We ran BLYP on NaCl-type YS and found that its enthalpy of formation is -2.02 eV atom⁻¹.
When stannite Cu2CdSnSe4 (space group I-42m) is calculated with PBE, the enthalpy of formation is -0.37 eV atom⁻¹.
We ran optB88-vdW on wurtzite InN (space group P63mc) and found that its vL is 5.39 km s⁻¹, its shear wave velocity is 2.80 km s⁻¹ and its Debye temp. is 370 K. In the lab, it shows a Debye temperature of 660 K (298 K).
When CdCl2-type NiI2 (space group R-3m) is calculated with HSE06+D3, the electronic dielectric constant is 5.90.
We ran r2SCAN0 on CaPtO3 (space group Cmcm) and found that its enthalpy of formation is -1.80 eV atom⁻¹.
We ran r2SCAN+D3 on bismuthinite (Bi2S3) (space group Pnma) and found that its enthalpy of formation is -0.46 eV atom⁻¹. In experiments on it, the formation enthalpy is -143.1 kJ/mol (orthorhombic, 298 K).
When CsVO3 (space group Pbcm) is calculated with B3LYP (remark: it relaxed far from the starting structure), the calculated minimum direct band gap is 4.82 eV.
When terbium iron garnet (Tb3Fe5O12) is calculated with r2SCAN0, the enthalpy of formation is -2.80 eV atom⁻¹.
When tetragonal CaWO4 is calculated with r2SCAN+D4, the unit-cell parameter a is 5.242 Å and the unit-cell parameter c is 11.334 Å. When it is measured, a = 5.25, c = 11.39 Å (scheelite).
When rock-salt KCl (space group Fm-3m) (on the r2SCAN+rVV10 structure) is calculated with r2SCAN+rVV10 with independent particles and HSE06's gap, where absorption reaches 1 per μm, the calculated optical gap is 6.61 eV. As measured, it has a band gap of 8.7 eV.
We ran BLYP on SbSeI (space group Pnma) (remark: it relaxed far from the starting structure) and found that its atomic volume is 54.2 Å3/atom. In experiments on it, the volume is 31.15 Å³/atom (diffraction).
We ran HSEsol on Nb4AlC3 MAX phase and found that its compression modulus is 246 GPa.
We ran r2SCAN, corrected for spin-orbit coupling on NaYbP2S6 (space group P-1) and found that its enthalpy of formation is -0.99 eV atom⁻¹.
When B4C (space group Cm) is calculated with MS2, the vL is 14.5 km s⁻¹, the shear wave velocity is 9.16 km s⁻¹ and the Debye temp. is 1551 K. As measured, B4C (R-3m) has a longitudinal speed of sound of 13.89 km/s (ceramic, hot pressed, 97% purity, 99% dense, average of seven samples, ultrasonic pulse-echo) and a transverse speed of sound of 8900 m/s (300 K). As measured, B4C (rhombohedral, R-3m) has a Debye temperature of 1300 K.
We ran B3LYP on KGaSnSe4 (space group I222) and found that its atomic volume is 35.8 Å3/atom.
When BiMn2O5 (space group Pbam) is calculated with r2SCANh, the calculated minimum direct band gap is 2.69 eV. Measurements on it find a band gap of 1.2 eV (approximate value).